DFT results

Formula & Symmetry & Case & Method & Remark & Result & measured \\
\hline
hexagonal 4H-SiC grown at T = 1950 °C (anion share 1) and doped to 10^17.5 cm⁻³ with aluminum and to 10^17.2 cm⁻³ with tin & - & - & our DFT code (r2SCAN) & - & log₁₀ of the free-hole density n$_{h}$ in cm⁻³ 17.09; common logarithm of the compensating charge per cubic centimetre 12.62; log10 of the solid solubility limit in atoms/cm³ 20.42; dopant chemical potential relative to saturation 0.0458 eV & - \\
orthorhombic BaF2 & Pnma & - & DFT-r2SCAN & - & calculated direct band gap 7.75 eV & BaF2 (fluorite, Fm-3m): smallest direct gap = 11.0 eV (single crystal, Γ15-Γ1 interband transition, above exciton peak, reflection spectra) \\
rhombohedral NaInBr$_{2}$ & R$\bar{3}$m, no. 166 & - & r2SCAN+rVV10 & - & density ρ 4.09 g/cm³; ΔE vs. competing phases 51 meV atom⁻¹; cohesive energy E$_{c}$ 2.91 eV per atom & - \\
monoclinic Li$_{3}$Ca$_{3}$LaN$_{4}$ & Pm, no. 6 & - & DFT-r2SCAN & - & volume per atom 16 Å³/atom & - \\
monoclinic ZnZrSb$_{2}$O$_{8}$ & P2, no. 3 & - & DFT-r2SCAN & - & hydrogenic donor ionization energy E$_{D}$ 24.06 meV; donor Bohr radius 18.0 angstrom; static dielectric constant for point-charge screening 16.5 & - \\
tetragonal PdPb$_{2}$ & I4/mcm, no. 140 & - & r2SCAN+rVV10 & - & volume per atom 23 Å³/atom & volume = 22.95 Å³/atom (diffraction) \\
rhombohedral KZrTe$_{2}$ & R$\bar{3}$m, no. 166 & - & r2SCAN+rVV10 & - & calculated band-gap energy 0.0 eV & - \\
trigonal BiMn$_{2}$O$_{6}$ & P$\bar{3}$1m, no. 162 & - & r2SCAN+U & - & maximum local moment m$_{max}$ 2.56 μ_B; saturation magnetization 0.00 T; FM stabilisation energy against the most favourable competing order -11 meV per magnetic atom & - \\
orthorhombic HoSe$_{3}$ & Cmcm, no. 63 & - & vdW-DF-cx & - & E$_{f}$ -1.3 eV per atom & - \\
tetragonal Ba$_{2}$Ru$_{2}$HgAs$_{2}$ & P4/mmm, no. 123 & - & r2SCAN+rVV10 & - & density ρ 7.82 g/cm³; cohesive energy E$_{c}$ 4.29 eV per atom; N(E$_{F}$) 0.606 per eV per atom & - \\
triclinic CaVO$_{3}$(OH) & P1, no. 1 & - & DFT-r2SCAN & - & volume per atom 12 Å³/atom & - \\
tetragonal Ir$_{3}$Au$_{2}$B$_{2}$ & P$\bar{4}$m2, no. 115 & - & DFT-r2SCAN & - & net magnetization 0.0 μB/atom & - \\
cubic BN, doped with 10^19.3 cm⁻³ Be, grown at 1700 °C with anion share 1 and 10^0 bar of hydrogen & - & - & our DFT code (r2SCAN) & hydrogen from H2 or its compound with the anion, whichever gives it the lower chemical potential; in holes, at the solubility limit & log10 of the doping limit in cm⁻³ 19.56 & - \\
Si defect model 324009 (extra atoms: 1 Al, 1 Si and 1 H, net charge: +2) & - & - & our DFT code (PBEsol) & - & energy relative to the starting structure 0.48 eV & - \\
orthorhombic CsInZr$_{2}$O$_{6}$ & Immm, no. 71 & - & r2SCAN+rVV10 & - & volume per atom 17 Å³/atom & - \\
GaAs with 10% GaP, doped with 10^15.4 cm⁻³ Be, grown at 800 °C with anion share 0.4 & - & - & VASP (PBEsol with hybrid band edges) & - & log₁₀ of the free-hole density n$_{h}$ in cm⁻³ 15.41; common logarithm of the compensating charge per cubic centimetre 13.1; log10 of the solid solubility limit in atoms/cm³ 19.84; dopant chemical potential relative to saturation -1.57 eV & - \\
hexagonal LiBaSb & P$\bar{6}$2m, no. 189 & - & DFT-r2SCAN & - & E$_{f}$ -1.1 eV per atom & - \\
tetragonal HfVCrGa$_{4}$ & P4/nmm, no. 129 & - & DFT-r2SCAN & - & net magnetization 0.1 μB/atom & - \\
dolomite-type barium titanium borate & - & face: (0 0 1) & r2SCAN, with faces that PET-OMat relaxed and DFT didn't & - & formation energy ΔE$_{f}$ of a 5 nm nanocrystal, based on slabs optimized with a machine-learning force field alone -3.001 eV per atom & - \\
ε-zinc dihydroxide & - & - & r2SCAN+rVV10 & - & density ρ 3.24 g/cm³; ΔE vs. competing phases 9 meV atom⁻¹; cohesive energy E$_{c}$ 3.71 eV per atom & density = 3.053 g/cm³ (ε) \\
cubic ScCoSb & F$\bar{4}$3m, no. 216 & - & DFT-r2SCAN & - & maximum local moment m$_{max}$ 0.92 μ_B; saturation magnetization 0.00 T; magnitude of the spin polarisation P at the Fermi energy 0.0 %; FM stabilisation energy against the most favourable competing order -8.9 meV per magnetic atom & - \\
tetragonal CuMg$_{2}$GaSe$_{4}$ & I$\bar{4}$2m, no. 121 & - & r2SCAN+rVV10 & - & net magnetization 0.0 μB/atom & - \\
MoS2: monolayer MoS2 with 3 Mo removed, structure 8a8a54 & - & - & DFT-r2SCAN & - & energy relative to the starting structure -0.59 eV & - \\
brucite (MDH) & - & - & DFT-r2SCAN & - & calculated band-gap energy 5.2 eV & - \\